DFT results

| formula | symmetry | system | method | remark | calculated band gap [eV] | observed |
|---|---|---|---|---|---|---|
| RbCrSe₂ | R-3m | AFM ↑↓↑↓ | DFT (LDA) | - | 0.7 | - |
| delta-AuSn | - | uniaxial strain ε = +0.75% along [0001] | hybrid DFT (HSE06) | - | 0.0 | unstrained AuSn (B8_1, P63/mmc): band gap 0 eV (a metal, no gap) |
| CrRuIrGa | R3m | uniaxial strain ε = -1% along [1-100] | hybrid DFT (HSE06) | doubtful | 0.3 | - |
| α-nitrogen (N) | - | - | HSE06+D3(BJ) | - | 9.4 | N2 (Pa-3): optical gap 8.5 eV (film, 6 K, VUV absorption) |
| BaMnWO₆ | P312 | - | DFT (r2SCAN) | - | 2.3 | - |
| Ge₂As₂Te₅ | P-3m1 | uniaxial strain ε = +1% along [0001] | r2SCAN+rVV10 | - | 0.3 | - |
| AgH4WNSe4 | I-4 | - | HSE06+D3 | - | 1.9 | - |
| CdZn₂SeTe₂ | P3m1 | uniaxial strain ε = +0.75% along [11-20] | hybrid DFT (HSE06) | - | 1.0 | - |
| Rb₃KZn₂Pb₂ | Pm | - | hybrid DFT (HSE06) | - | 0.5 | - |
| Sr3As2 | R-3c | - | optB86b-vdW | - | 0.8 | - |
| Hf₃FeCo₂ | P4/mmm | - | optB88-vdW | - | 0.0 | - |
| CsNa₂TaTeSe₃ | Cm | - | DFT-PBEsol | - | 1.6 | - |
| TaNbCo₂Al₄ | P-4m2 | - | hybrid DFT (HSE06) | - | 0.0 | - |
| GdAgO₂ | P6₃/mmc | - | hybrid DFT (HSE06) | - | 3.9 | - |
| WNbCN | P4/mmm | same cell size and shape as CrNbCN | DFT (r2SCAN) | - | 0.0 | - |
| Ta2GaGe | P63/mmc | - | hybrid DFT (HSE06) | - | 0.0 | - |
| SrPdCu4 | P-6m2 | - | HSE12s | - | 0.0 | - |
| A15 Mo₃Pt | - | - | HSE12s | - | 0.0 | band gap 0 eV (A15, a metal, no gap) |
| Y₃AlO₆ | R3 | 9 GPa | HSE06@PBE | - | 6.5 | - |
| Ni₄AgPdSn₈ | C2/m | biaxial ε∥ = -3%, (001) plane | r2SCAN+rVV10 | - | 0.0 | - |
| NaZn2AlSe4 | Ama2 | - | DFT (r2SCAN) | - | 1.3 | - |
| ordered SrTe₀.₅Se₀.₅ | P4/mmm | - | evGW0@r2SCAN | - | 2.2 | - |
| Sr₂Ta₂O₇ | C2/m | same cell size and shape as Sr₂Bi₂O₇ | B1WC | - | 5.6 | unstrained Sr2Ta2O7 (Cmcm): band gap 4.5 eV |
| V₂Se | P4/nmm | uniaxial ε_[001] = +2.4%, ε⊥ = 0 | HSE06+D3(BJ) | - | 0.0 | - |